Li2Mn2Te3 [P-3m1]
functional: r2SCAN+rVV10
magnetisation μ₀M with spins free to rotate: 0.00 T
net magnetisation per magnetic atom with non-collinear spins allowed: 0.00 μ_B

Zn4SiN4 [P42/nmc]
functional: r2SCAN
volume per atom: 10 Å³ per atom

alpha-MoB2 [P6/mmm]
functional: r2SCAN
formation energy from the elements: -0.3 eV per atom
observed: formation enthalpy = -96.2 kJ/mol (hexagonal, 298 K)

LiCoCr4S8 [F-43m]
functional: r2SCAN
maximum local moment m_max: 2.67 μ_B
volume magnetization μ_0M: 0.38 T
unsigned degree of spin polarisation at E_F: 83 %
energy by which FM order is favored over the best competing order: -43 meV per magnetic atom

Ti2InN MAX phase, (10-11)-oriented surface
functional: r2SCAN
specific surface energy: 1.7 J m-2

V4BeB4 [I4/mmm]
functional: r2SCAN
formation energy from the elements: -0.7 eV per atom

NiFeN [P4/mmm]
functional: r2SCAN
volume per atom: 10 Å³ per atom

(Te4)(S2O6) [P-1]
functional: r2SCAN+rVV10
magnetic moment per atom: 0.0 μB/atom

SrNdCrRuO6 [P21], (112)-oriented surface
functional: r2SCAN
specific surface energy: 1.5 J m-2

BaFe2O3(OH)2·9H2O [P-1]
functional: r2SCAN+U+rVV10
shear modulus: 11 GPa
modulus of elasticity in tension: 29 GPa

As2TeS2 [P4/mbm]
functional: r2SCAN+rVV10
volume per atom: 24 Å³ per atom

K2SiAs2 [Ibam]
functional: r2SCAN+rVV10
shear modulus: 12 GPa
modulus of elasticity in tension: 31 GPa

MoMn5C2 [Cmmm], double counting: fixed, bands: pbesol, kelvin: 600
functional: PBEsol+DMFT at 600 K with a fixed double counting, paramagnetic
DMFT spectral gap in the paramagnetic state: 0.0 eV
largest long-lived local moment along one axis in paramagnetic DMFT: 2.09 μ_B
largest equal-time local moment along one axis in DMFT: 2.78 μ_B

Ni5Zn [P63/mcm], (11-21)-oriented surface
functional: r2SCAN
specific surface energy: 2.1 J m-2

Ba2Al2Se5 [I-42m]
functional: r2SCAN
ρ_calc: 4.35 g/cm³
signed distance to the hull of all other phases (positive above): 210 meV/atom
atomisation energy per atom: 4.17 eV per atom

Mo3ReO12 [P1]
functional: HSE06
bulk modulus K at the HSE06 level: 50 GPa
elastic shear modulus μ at the HSE06 level: 56 GPa
elastic modulus E at the HSE06 level: 123 GPa

BaGe2NbN5 [R3m]
functional: r2SCAN+rVV10
ρ_calc: 6.13 g/cm³
signed distance to the hull of all other phases (positive above): 26 meV/atom
atomisation energy per atom: 5.32 eV per atom

Cu7O3(AsO4)F5 [Fdd2]
functional: r2SCAN
bulk elastic modulus: 122 GPa

CuO [C2/c]
functional: HSE06
maximum local moment m_max: 0.71 μ_B
volume magnetization μ_0M: 0.00 T
energy by which FM order is favored over the best competing order: -36 meV per magnetic atom
observed: CuO (monoclinic tenorite, AF1 collinear AFM phase, C2/c): ordered moment = 0.68 μB (for Cu, neutron diffraction)

BaBiSnF7 [P212121]
functional: r2SCAN+rVV10
volume per atom: 16 Å³ per atom

CrNbVO6 [P42nm]
functional: r2SCAN+U
formation energy from the elements: -2.6 eV per atom

YScO2(O2) [P2/m]
functional: r2SCAN
magnetic moment per atom: 0.0 μB/atom

HfMo3O6 [C2]
functional: r2SCAN
maximum local moment m_max: 1.07 μ_B
volume magnetization μ_0M: 0.00 T
unsigned degree of spin polarisation at E_F: 0.00 %
energy by which FM order is favored over the best competing order: -18 meV per magnetic atom

FeIrGa [Pnma]
functional: r2SCAN
magnetic anisotropy field μ₀H_K calculated self-consistently with r²SCAN: 15.4 T
magnetic hardness parameter κ (self-consistent r2SCAN): 2.84
upper bound on (BH)_max from self-consistent r2SCAN: 179 kJ/m³
μ_0M (r2SCAN): 0.95 T